## stannite Cu2HgGeS4 (I-42m)
PBEsol results
mean atomic volume: 20 Å³ per atom
observed: volume = 19.84 Å³/atom (diffraction)

## Na5 Np1 O6 (#12), biaxially strained by +0.75% in the (100) plane
PET-OMat-S+D3(BJ) (machine-learned potential) results
mean atomic volume: 13 Å³ per atom
observed: unstrained Na5 Np1 O6 (C2/m): volume = 13.07 Å³/atom (298 K, diffraction)

## Au1 Ga2 In1 P4 (#111)
GFN1-xTB (tight binding) results
Hill-averaged shear modulus GH: 19.34 GPa
aggregate Young's modulus Y (VRH): 53.31 GPa
elastic stiffness coefficient c11: 82.95 GPa
elastic stiffness coefficient c12: 67.30 GPa
elastic stiffness coefficient c13: 63.39 GPa
elastic stiffness coefficient c33: 104.4 GPa

## N1 O2 Pb1 Ta1 (#99)
HISS+SOC results
lowest q = 0 optical phonon frequency ν_opt (minus sign if imaginary): -84.11 cm-1

## Sc2Ni4AlSi3 (P-4m2), +3.38% shear strain between [110] and [001]
r2SCAN results
mean nearest-neighbor separation: 2.368 angstrom
minimum distance from Si to its nearest neighbors: 2.200 angstrom
longest Si–X distance (X = first-shell neighbor): 2.340 angstrom

## Hf1 O4 Sn1 (#115)
SevenNet-l3i5 (machine-learned potential) results
E_form: -2.5 eV per atom

## ordered GeS₁.₅Te₀.₅, two-dimensional (2D) nanosheet
HSE06 results
remark: doubtful
WF: 5.3 eV

## CoPt5 (Cmmm)
PBEsol+DMFT results
highest long-lived on-site d-electron moment in the paramagnetic (PM) phase: 1.743 μ_B
highest instantaneous on-site magnetic moment of the d electrons: 1.974 μ_B
ratio of the quasiparticle effective mass to the band mass: 2.767

## Sc3 Sn2 Ta1 (#164)
PET-OMAD-S (machine-learned potential) results
lowest q = 0 optical phonon frequency ν_opt (minus sign if imaginary): 84.59 cm-1

## Y3Co7Cu2 (R-3m)
PBEsol results
magnetic moment: 0.6 μB per atom

## Cs1 Mn1 O4 Rb2 (#121), P = 1 GPa
HSE06 results
highest spin moment of any atom: 1.652 μ_B

## Ga6BAs7 (R3m)
PET-MAD-S 1.6 (machine-learned potential) results
Hill-averaged shear modulus GH: 44.53 GPa
aggregate Young's modulus Y (VRH): 110.0 GPa
elastic stiffness coefficient c11: 131.3 GPa
elastic stiffness coefficient c12: 39.14 GPa
elastic stiffness coefficient c13: 32.23 GPa
elastic stiffness coefficient c33: 151.9 GPa

## Ge4 Sc2 Y1 (#71)
PET-OMat-S (machine-learned potential) results
remark: without LO-TO splitting
highest phonon wavenumber at q = 0 (without LO–TO splitting): 251 cm-1

## Co2 Pt5 Zr1 (#139), FM ordering
OFR2 results
density of states within about 0.4 eV of the Fermi energy: 0.807 states/eV per atom
spin polarization near the Fermi level: -40.16 %
highest spin moment of any atom: 1.940 μ_B

## Ca1 Cu1 O2 (#65), P = 16 GPa
r2SCAN results
a-axis length: 5.270 angstrom
lattice constant b: 10.74 angstrom
unit-cell edge length c: 2.974 angstrom
ρ: 5.350 g/cm³
mean nearest-neighbor separation: 2.010 angstrom
minimum distance from Ca to its nearest neighbors: 2.344 angstrom

## Cs2Ag2ZrSe4 (C222)
optB88-vdW results
mean atomic volume: 32 Å³ per atom

## Ni4 Pd3 (#139)
PET-OMat-S (machine-learned potential) results
remark: without LO-TO splitting
highest phonon wavenumber at q = 0 (without LO–TO splitting): 256 cm-1

## La3RuSi (Pm-3m)
SOGGA results
mean atomic volume: 29 Å³ per atom

## cadmium metastannate (#155)
LDA results
remark: doubtful
directional harmonic mean hole mass ⟨1/mh*⟩⁻¹: 1.583 m_e

## Ca5 Mg1 S1 Te5 (#8), biaxially strained by +1.5% in the (100) plane
PBEsol results
directional harmonic mean hole mass ⟨1/mh*⟩⁻¹: 0.350 m_e
E_strain: 2.840 meV per atom
half-trace of the in-plane stress tensor (compression negative): 1.092 GPa

## Ge1 O6 Pb1 Ti2 (#225), P = 8 GPa
r2SCAN results
mean atomic volume: 11 Å³ per atom

## C2 Se1 Sn1 Ta4 (#187)
r2SCAN results
mean atomic volume: 15 Å³ per atom

## L21 MnCo₂Al, biaxially strained by -1.5% in the (001) plane
LDA results
calculated E_gap: 0.0 eV

## CeIrAl4Si2 (P4/mmm)
mBEEF results
magnetic moment: 0.1 μB per atom

## Cl6 In1 Na2 Sc1 (#146), R3 atomic arrangement with 38% mixed pairs
PBEsol results
mean atomic volume: 26 Å³ per atom

## Ru1 Sn2 (#123)
MACE-MPA-0 (machine-learned potential) results
bulk elastic modulus: 93 GPa

## Ca1 Pb2 S3 (#164)
HSE06 results
bulk elastic modulus: 58 GPa

## Ta4Ru3Co (I4/mmm)
SevenNet-0 (machine-learned potential) results
mean atomic volume: 16 Å³ per atom

## Ca3 Fe1 Nb2 O9 (#164), P = 6 GPa
MS-B86bl results
remark: doubtful: the run may have ended in a false, metastable or unconverged electronic or spin state
magnetic moment: 0.2 μB per atom

## B1 Ge1 Ni4 (#123)
PBEsol results
mean atomic volume: 11 Å³ per atom

## Cu2 Mn1 Zn1 (#123), biaxially strained by -1% in the (001) plane
BEEF-vdW results
magnetic moment: 0.0 μB per atom

## AlGaSnBi2 (P42/mmc)
r2SCAN results
remark: doubtful: it includes the strain energy of another functional's geometry
E_form: 0.2 eV per atom